Simulation summary

With DD-r²SCANH with spin-orbit coupling, we obtain for laurite (ruthenium(IV) sulfide) (on the r2SCAN structure) a computed E$_g$ of 1.31 eV. Measurements on it find a band gap of 1.4 eV (laurite, approximate value).

Calculations on rhombohedral antimony arsenide (R3m) with r2SCAN meta-GGA yield a computed E$_g$ of 0.00 eV. In the lab, it shows a band gap of 0 eV (metallic, no gap).

Calculations on Cs2HgSe2 (Pbam) (on the r2SCAN+rVV10 structure) with r²SCANh yield a computed E$_g$ of 2.87 eV. As measured, it has an optical gap of 3.0 eV (at an unstated temperature, by diffuse reflectance, on a powder).

Calculations on orthorhombic NaScSe$_2$O$_6$ (Pnma) (on the r2SCAN structure) with mBJ yield a computed E$_g$ of 4.91 eV. When it is measured, the optical gap is 5.5 eV (298 K, UV-vis diffuse reflectance).

With r²SCAN0, we obtain for karrooite (magnesium dititanate) (Cmcm) (on the r2SCAN structure) a computed E$_g$ of 5.56 eV. In experiments on it, the band gap is 3.4 eV (pseudobrookite).

Calculations on tetragonal PbLi$_2$GeS$_4$ (I-42m) (on the r2SCAN structure) with r²SCAN0 yield a computed E$_g$ of 3.96 eV. In experiments on it, the band gap is 2.41 eV (tetragonal).

With G0W0@HSE06, we obtain for Hg3Se2Br2 (C2/m) (on the r2SCAN+rVV10 structure) a computed E$_g$ of 2.93 eV. Measurements on Hg3Se2Br2 (C2/m) find a band gap of 2.22 eV (direct).

Calculations on alpha-Zn$_2$BaAs$_2$ (Pnma) (on the r2SCAN structure) with CAM-B3LYP yield a computed E$_g$ of 3.16 eV. In the lab, Zn2BaAs2 (tetragonal ThCr2Si2-type (beta), I4/mmm) shows a band gap of 0.23 eV (ceramic, four-probe dc conductivity).

With PBE0, we obtain for tetragonal erbium(III) phosphate (I4$_1$/amd) (remark: 4f levels left out) a computed E$_g$ of 8.84 eV.

Calculations on tetragonal lanthanum copper oxytelluride (P4/nmm) (on the r2SCAN structure) with HISS yield a computed E$_g$ of 2.57 eV. Experiment gives it a band gap of 2.29 eV (powder, 293 K, diffuse reflectance).

With B3LYP, we obtain for orthorhombic CsScSe$_2$O$_6$ (Pnma) (on the r2SCAN structure) (remark: it relaxed far from the starting structure) a computed E$_g$ of 6.20 eV. As measured, it has an optical gap of 5.2 eV (298 K, UV-vis diffuse reflectance).

Calculations on rock-salt RbBr (Fm-3m) with PBE0 yield a computed E$_g$ of 6.11 eV. Experimentally, it has a band gap of 7.2 eV (NaCl structure).